DFT results

HgO [P63mc] was studied in revPBE, where its shear modulus (VRH average) equals 5.71 GPa, its Young's modulus (Voigt–Reuss–Hill average) equals 16.74 GPa, its energy difference ΔE with respect to the zincblende phase equals -8.33 meV atom⁻¹, its polycrystalline transverse sound velocity equals 0.771 km s⁻¹ and its Debye temperature derived from elastic moduli equals 98.72 K.
monoclinic indium monotelluride (InTe) [C2/m] was studied in PBE+D3(BJ), where its shear modulus (VRH average) equals 16.62 GPa, its Young's modulus (Voigt–Reuss–Hill average) equals 42.19 GPa, its relative energy E_rel (reference: R3m structure) equals -2.20 meV atom⁻¹ and its νH equals 0.269.
When AlN (P63mc) is measured, the shear modulus is 137 GPa (ceramic, 298 K), the Young's modulus is 345 GPa (bulk value), the Poisson's ratio is 0.25 (ceramic, 298 K), the Knoop hardness is 12 GPa (295 K) and the longitudinal speed of sound is 10500 m/s, or 10.5 km/s (ceramic). wurtzite AlN [P63mc] was studied in PET-OMAD-S+D3(BJ) (machine-learned potential), where its shear modulus (VRH average) equals 118.8 GPa, its Young's modulus (Voigt–Reuss–Hill average) equals 298.1 GPa, its energy difference ΔE with respect to the zincblende phase equals -22.99 meV atom⁻¹, its νH equals 0.254, its empirical-model Hv equals 17.95 GPa and its speed of sound (longitudinal, polycrystalline) equals 10.44 km s⁻¹.
Within PET-MAD-S 1.6 (machine-learned potential), trigonal AlGaInAs3 [P3m1] is found to have a shear modulus (VRH average) of 34.28 GPa, a Young's modulus (Voigt–Reuss–Hill average) of 86.86 GPa, an elastic stiffness coefficient c11 of 110.3 GPa, an elastic stiffness coefficient c12 of 43.08 GPa, an elastic stiffness coefficient c13 of 29.04 GPa and an elastic stiffness coefficient c33 of 136.3 GPa.
Cu2InAlO4 [C2/m] was studied in PBEsol, where its shear modulus (VRH average) equals 54.86 GPa, its Young's modulus (Voigt–Reuss–Hill average) equals 147.1 GPa, its νH equals 0.340, its speed of sound (longitudinal, polycrystalline) equals 6.215 km s⁻¹ and its polycrystalline transverse sound velocity equals 3.057 km s⁻¹.
MgCNi3 [Pm-3m] was studied in MACE-MPA-0 (machine-learned potential), where its shear modulus (VRH average) equals 68.96 GPa, its Young's modulus (Voigt–Reuss–Hill average) equals 181.8 GPa, its elastic stiffness coefficient c11 equals 304.8 GPa, its elastic stiffness coefficient c12 equals 98.16 GPa and its elastic stiffness coefficient c44 equals 52.32 GPa.
VBr2 [P-3m1] was studied in PET-OMat-S+D3(BJ) (machine-learned potential) (remark: not the ground state), where its shear modulus (VRH average) equals 17.60 GPa, its Young's modulus (Voigt–Reuss–Hill average) equals 43.29 GPa, its elastic stiffness coefficient c11 equals 75.46 GPa, its elastic stiffness coefficient c12 equals 18.31 GPa, its elastic stiffness coefficient c13 equals 10.55 GPa and its elastic stiffness coefficient c33 equals 32.62 GPa.
Within SevenNet-l3i5 (machine-learned potential), GaSc3O6 [R-3] is found to have a shear modulus (VRH average) of 70.57 GPa, a Young's modulus (Voigt–Reuss–Hill average) of 181.6 GPa, an elastic stiffness coefficient c11 of 285.3 GPa, an elastic stiffness coefficient c12 of 130.8 GPa, an elastic stiffness coefficient c13 of 71.64 GPa and an elastic stiffness coefficient c33 of 198.3 GPa.